{"compound": "AlIn3O6", "space_group": "R3", "method": "MACE-MPA-0 (machine-learned potential)", "bulk modulus B [GPa]": 165}
{"compound": "Mg3ScAg4", "space_group": "Im-3m", "method": "GGA-PBE", "bulk modulus B [GPa]": 66}
{"compound": "ZrTi4N5", "space_group": "I4/m", "method": "PET-OMat-S (machine-learned potential)", "bulk modulus B [GPa]": 256}
{"compound": "B2 MgAg", "space_group": "Pm-3m", "method": "r²SCAN", "bulk modulus B [GPa]": 70, "expt.": "bulk modulus 66.2 GPa (single crystal, 250 K, adiabatic)"}
{"compound": "NiAgCu2", "space_group": "P4mm", "method": "MACE-MPA-0 (machine-learned potential)", "bulk modulus B [GPa]": 125}
{"compound": "Zn4SnGeSi2N8", "space_group": "P1", "method": "PET-MAD-S 1.6 (machine-learned potential)", "bulk modulus B [GPa]": 180}
{"compound": "BaEu3O4", "space_group": "Pm-3m", "method": "MACE-MPA-0 (machine-learned potential)", "bulk modulus B [GPa]": 77}
{"compound": "GaAlNP", "space_group": "R3m", "method": "GGA-PBE", "bulk modulus B [GPa]": 101}
{"compound": "RuCuAl4", "space_group": "I422", "method": "PET-OMat-S (machine-learned potential)", "remark": "doubtful: the cell is unstable against strain in DFT", "bulk modulus B [GPa]": 76}
{"compound": "ordered Al0.25In0.25Ga0.5P0.75As0.25", "space_group": "Pm", "method": "r²SCAN", "bulk modulus B [GPa]": 80}
{"compound": "Si3GeCSn", "space_group": "P1", "method": "PET-OMat-S (machine-learned potential)", "bulk modulus B [GPa]": 90}
{"compound": "ordered Zr1.5Ti0.5N", "space_group": "Amm2", "method": "PET-OMat-S (machine-learned potential)", "bulk modulus B [GPa]": 173}
{"compound": "PtCuAl3", "space_group": "P3m1", "method": "PET-MAD-S 1.6 (machine-learned potential)", "bulk modulus B [GPa]": 125}
{"compound": "MgZnGe2O6", "space_group": "Cm", "method": "SevenNet-0 (machine-learned potential)", "bulk modulus B [GPa]": 111}
{"compound": "ordered NiGe0.5Si0.5", "space_group": "Pmc21", "method": "PET-OMat-S (machine-learned potential)", "bulk modulus B [GPa]": 148}
{"compound": "PdAs2", "space_group": "C2/c", "method": "DFT-LDA", "bulk modulus B [GPa]": 97}
{"compound": "PtNiGeSi", "space_group": "Pmc21", "method": "GGA-PBEsol", "bulk modulus B [GPa]": 172}
{"compound": "ordered HgS0.5Se0.5", "space_group": "P3m1", "method": "PET-MAD-S 1.6 (machine-learned potential)", "bulk modulus B [GPa]": 50}
{"compound": "Ti2ZrNbSi8", "space_group": "Cm", "method": "SevenNet-l3i5 (machine-learned potential)", "bulk modulus B [GPa]": 152}
{"compound": "Si2Ge5C", "space_group": "P-42m", "method": "GFN1-xTB (tight binding)", "bulk modulus B [GPa]": 85}
{"compound": "ordered ZnTe0.5Se0.5", "space_group": "Cm", "method": "PET-OMAD-S (machine-learned potential)", "bulk modulus B [GPa]": 55}
{"compound": "Ta2MoCo", "space_group": "Fm-3m", "method": "GGA-PBEsol", "bulk modulus B [GPa]": 235}
{"compound": "Sn2Pb3Si3", "space_group": "Pm", "method": "SevenNet-l3i5 (machine-learned potential)", "bulk modulus B [GPa]": 40}
{"compound": "TiMoN", "space_group": "Imma", "method": "GGA-PBEsol", "bulk modulus B [GPa]": 233}